Computed values

dysprosium hafnium oxide Dy2Hf2O7 in Fd-3m, +1% [110] uniaxial strain / DFT (PBEsol) / net spin moment 0.91 μB per atom
vanadium tin oxide VSnO4 in Cmmm, strained +1.2% in shear between [100] and [001] / DFT (PBEsol) / net spin moment 0.17 μB per atom
NiCO3 in R-3c / DFT (LDA) / net spin moment 0.00 μB per atom
iron monoaluminide in Pm-3m, (001)-plane biaxial strain: +0.8% / DFT (PBEsol) / net spin moment 0.36 μB per atom
K2N6NiO12Sr in Fm-3, at 3 GPa / BLYP / net spin moment 0.09 μB per atom
LiCoO2 in P4/mmm / DFT (r2SCAN) / net spin moment 0.78 μB per atom
lead titanium nitride PbTiN2 in P-6m2 / DFT (PBE) / net spin moment 0.25 μB per atom
calcium nickel oxide CaNi4O7 in C2/c / PBE+U / net spin moment 0.00 μB per atom
molybdenum iron nickel phosphide MoFeNi2P2 in Amm2, (001)-plane biaxial strain: +2% / DFT (PBE) / net spin moment 0.34 μB per atom
iron niobium telluride FeNbTe4 in P2/m, at 3 GPa / rev-vdW-DF2 / net spin moment 0.09 μB per atom
intermetallic Fe3Co3Ni2 in Pmmm / DFT (r2SCAN) / net spin moment 1.85 μB per atom
cubic perovskite potassium trifluoronickelate in Pm-3m, +2.4% axial strain along [110] at fixed cross-section / PBEsol+U / net spin moment 0.00 μB per atom
KSc2CrF10 in Pmma / PBE+U / net spin moment 0.00 μB per atom
iron bismuth titanium oxide FeBi6Ti4O18 in Fmm2 / DFT (r2SCAN) / net spin moment 0.14 μB per atom
LaFeNi4 in P-6m2, -1.2% biaxial strain in the (11-20) plane / DFT (PBEsol) / net spin moment 0.62 μB per atom
Cu2O4Si in I4_1/amd, biaxially strained by +2.4% in the (001) plane, cell otherwise fixed / DFT (LDA) / net spin moment 0.00 μB per atom
intermetallic CoAgCu2 in P2 / PW91 / net spin moment 0.35 μB per atom
W2Rh3Co3 in Amm2 / DFT (PBE) / net spin moment 0.20 μB per atom
strontium titanium oxide SrTi3O6 in P4/mmm / PBEsol+U / net spin moment 0.20 μB per atom
intermetallic FeCo in R-3m / DFT (PBE) / net spin moment 2.04 μB per atom; vs experimental value: Fe0.5Co0.5 (Pm-3m): saturation moment per atom 2.42 μB (magnetization)
Sr2Mn3P4 in Ibam / DFT (PBE) / net spin moment 0.37 μB per atom
intermetallic Co3PdMn2 in P3m1 / DFT (PBEsol) / net spin moment 0.94 μB per atom
fcc nickel / revTPSS / net spin moment 0.66 μB per atom; vs experimental value: saturation moment per atom 0.6 μB (bulk value)
lithium titanium manganese oxide LiTi2Mn6O13 in R-3 / DFT (r2SCAN) / net spin moment 1.14 μB per atom
gadolinium nickel germanide GdNi2Ge in P6_3/mmc / PBE+U / net spin moment 1.83 μB per atom
calcium iron titanium oxide CaFe2TiO6 in R3 / PBE+U / net spin moment 0.00 μB per atom
HfN4NbTiV in P2/m / DFT (PBEsol) / net spin moment 0.05 μB per atom
copper iron tin sulfide in Fmm2, (001)-plane biaxial strain: +3% / LAK / net spin moment 0.00 μB per atom
chromium(III) tantalate in Pmn2_1 / DFT (PBEsol) / net spin moment 0.50 μB per atom
D019 Fe3Sn in P6_3/mmc, (0001)-plane biaxial strain: -0.5% / DFT (PBE) / net spin moment 1.72 μB per atom; vs experimental value: unstrained Fe3Sn (P63/mmc): saturation moment per atom 1.7 μB (single crystal, 2 K, SQUID magnetometry)
manganese iron chromium oxide Mn3FeCr2O8 in R-3m / PBE+U / net spin moment 1.64 μB per atom
intermetallic Nd2Zn3Tl3 in Pmmm, biaxially strained by +1.6% in the (010) plane, cell otherwise fixed / DFT (PBE) / net spin moment 0.95 μB per atom